Simulation summary

r²SCAN run on Ti-W compound Ti3W in #11 finished: modulus of elasticity in shear = 48 GPa, Young's modulus E = 128 GPa
r2SCAN+U run on Cs4Na2Cu5AlF24 in P-1 finished: modulus of elasticity in shear = 23 GPa, Young's modulus E = 60 GPa
r²SCAN run on full-Heusler Co2FeSn finished: modulus of elasticity in shear = 85 GPa, Young's modulus E = 221 GPa
r2SCAN+rVV10 run on RbTlS3 (rubidium thallium sulfide) in #4 finished: modulus of elasticity in shear = 8 GPa, Young's modulus E = 20 GPa
r²SCAN run on NaLaRu4As4 (sodium lanthanum ruthenium arsenide) in #99 finished: modulus of elasticity in shear = 24 GPa, Young's modulus E = 68 GPa
r²SCAN run on LiV4Co2B12 (lithium vanadium cobalt boride) in #71 finished: modulus of elasticity in shear = 229 GPa, Young's modulus E = 537 GPa
r²SCAN run on Sr3Ni2H9 (strontium nickel hydride) in #164 finished: modulus of elasticity in shear = 42 GPa, Young's modulus E = 101 GPa
r²SCAN run on Y2SnSe4 in R-3m finished: modulus of elasticity in shear = 13 GPa, Young's modulus E = 33 GPa
r2SCAN+rVV10 run on Th2COTe in Cccm finished: modulus of elasticity in shear = 40 GPa, Young's modulus E = 103 GPa
r²SCAN run on LiTi2(PO4)3 in R-3c finished: modulus of elasticity in shear = 62 GPa, Young's modulus E = 154 GPa
r²SCAN run on AlF3 (aluminum fluoride) in #62 finished: modulus of elasticity in shear = 52 GPa, Young's modulus E = 123 GPa
r²SCAN run on LiCa2Mn2P3 (lithium calcium manganese phosphide) in #194 finished: modulus of elasticity in shear = 40 GPa, Young's modulus E = 97 GPa
r²SCAN run on Pd8Te (palladium telluride) in #139 finished: modulus of elasticity in shear = 30 GPa, Young's modulus E = 86 GPa
r²SCAN run on LaRhS3 (lanthanum rhodium sulfide) in #62 finished: modulus of elasticity in shear = 46 GPa, Young's modulus E = 120 GPa
r²SCAN run on CoNi2B2 (cobalt nickel boride) in #12 finished: modulus of elasticity in shear = 115.5 GPa, Young's modulus E = 302 GPa
r2SCAN+U run on Cs4Na2Cu4CoAlF24 in #1 finished: modulus of elasticity in shear = 25 GPa, Young's modulus E = 64 GPa
r2SCAN+U run on Co2VO5 (cobalt vanadium oxide) in #15 finished: modulus of elasticity in shear = 59 GPa, Young's modulus E = 154 GPa
r²SCAN run on MgBe(SeO4)2 in #81 finished: modulus of elasticity in shear = 14 GPa, Young's modulus E = 35 GPa
r²SCAN run on LuCoC (lutetium cobalt carbide) in #123 finished: modulus of elasticity in shear = 83 GPa, Young's modulus E = 209 GPa
r2SCAN+rVV10 run on NaMgAlIrO6 in #5 finished: modulus of elasticity in shear = 41.3 GPa, Young's modulus E = 103 GPa
r2SCAN+rVV10 run on VOI in #59 finished: modulus of elasticity in shear = 26 GPa, Young's modulus E = 65 GPa
r²SCAN run on SC16 GaAs finished: modulus of elasticity in shear = 52 GPa, Young's modulus E = 124 GPa [experiment: GaAs (F-43m): shear modulus = 46.6 GPa; GaAs (zincblende, F-43m): Young's modulus = 120 GPa]
r²SCAN run on Ni-Pd compound Ni2Pd3 in #164 finished: modulus of elasticity in shear = 66 GPa, Young's modulus E = 176 GPa
r²SCAN run on Y-Co-Sn compound YCoSn in #129 finished: modulus of elasticity in shear = 43 GPa, Young's modulus E = 108 GPa
r²SCAN run on Co-Ir-Pd compound Co6IrPd in #225 finished: modulus of elasticity in shear = 92 GPa, Young's modulus E = 242 GPa
r2SCAN+rVV10 run on P3O7 in Pnma finished: modulus of elasticity in shear = 29 GPa, Young's modulus E = 72 GPa
r²SCAN run on Nb5Pd in Cmmm finished: modulus of elasticity in shear = 61 GPa, Young's modulus E = 164 GPa
r2SCAN+rVV10 run on Ba4Bi2O in I4mm finished: modulus of elasticity in shear = 20 GPa, Young's modulus E = 50 GPa
r²SCAN run on AlB2-type NbB2 finished: modulus of elasticity in shear = 212 GPa, Young's modulus E = 514 GPa [experiment: Young's modulus = 630 GPa]
r²SCAN run on NaAg(NO3)F in #19 finished: modulus of elasticity in shear = 9 GPa, Young's modulus E = 25 GPa
r²SCAN run on Mn-Pd compound MnPd4 in #87 finished: modulus of elasticity in shear = 54 GPa, Young's modulus E = 146 GPa
r2SCAN+U run on MnSiO3 in #15 finished: modulus of elasticity in shear = 46 GPa, Young's modulus E = 119 GPa